We ran r²SCAN on intermetallic YTiPt (space group P4/nmm) (at the lattice parameters of YScPt) and found that its mean nearest-neighbour distance is 2.777 Å and its mean bond length between the Ti site and its 4 nearest neighbours is 2.615 Å.
When the cesium rubidium gold iodide Cs<sub>2</sub>Rb<sub>2</sub>AuI<sub>3</sub> (space group Cmmm) is calculated with GW (G0W0@r2SCAN), the calculated energy band gap is 5.52 eV.
We ran GGA-PBEsol on MoRu3 (space group P63/mmc) and found that its lowest ω<sub>opt</sub>(Γ) (< 0 if imaginary) is 123.6 cm-1.
When Nb<sub>3</sub>CN<sub>2</sub> (space group Ima2) is calculated with GGA-PBEsol, the lowest ω<sub>opt</sub>(Γ) (< 0 if imaginary) is 177.7 cm-1, the λ<sub>e</sub>-ph is 0.317 and the mean free path of electrons at 300 K is 8.121 nm.
When AlGa<sub>2</sub>P<sub>2</sub>As (space group I-4m2) (under 1 GPa) is calculated with PET-OMat-S (machine-learned potential), the average volume per atom is 21.5 Å³ per atom.
When W (space group Im-3m) (+0.75% uniaxial strain along [110]) is calculated with GGA-PBEsol, the electronic DOS in a window of about ±0.2 eV centered on the Fermi energy is 0.466 states/eV per atom, the mean Fermi velocity ⟨v<sub>F</sub>⟩ is 8.173 10⁵ m/s, the orientationally averaged unscreened plasma frequency is 7.733 eV, the ρ<sub>0λ</sub> averaged over transport directions is 8.056 10⁻¹⁶ Ω m², the energy relative to the unstrained structure is 1.033 meV atom⁻¹ and the uniaxial stress (tension positive) is 2.820 GPa. Experimentally, W (Im-3m) has a product of resistivity and mean free path of 10.1 10⁻¹⁶ Ω m² (film, by Fuchs' model, Fuchs-Sondheimer fit of resistivity against thickness). Experimentally, unstrained W (Im-3m) has a plasma energy of 6.4 eV.
When AlCdSbSe (space group R3m) (-3.6% biaxial strain parallel to (0001), zero out-of-plane strain) is calculated with r²SCAN, the energy relative to the unstrained structure is 32.48 meV atom⁻¹ and the mean in-plane normal stress in the tension-positive convention is -5.244 GPa.
When GaIn<sub>3</sub>Se<sub>2</sub>S<sub>2</sub> (space group Cm) (under 6 GPa) is calculated with B1WC, the calculated direct gap E<sub>g</sub>,dir is 1.587 eV.
We ran PET-MAD-S 1.6 (machine-learned potential) on SrCa2PbSe4 (space group P2/m) and found that its Debye temperature Θ<sub>D</sub> from the average sound velocity is 268.9 K.
We ran GGA-PBEsol on intermetallic AlHf<sub>2</sub>Ti (space group P4/mmm) (at the lattice parameters of HgHf<sub>2</sub>Ti) and found that its lowest ω<sub>opt</sub>(Γ) (< 0 if imaginary) is 83.44 cm-1.
When the tin molybdenum telluride SnMoTe<sub>4</sub> (space group P-6m2) is calculated with LDA, the average volume per atom is 26.1 Å³ per atom.
When AlZnAsS (space group R3m) (+1% isotropic strain within the (10-10) plane) is calculated with r²SCAN, the energy relative to the unstrained structure is 1.942 meV atom⁻¹ and the mean in-plane normal stress in the tension-positive convention is 1.446 GPa.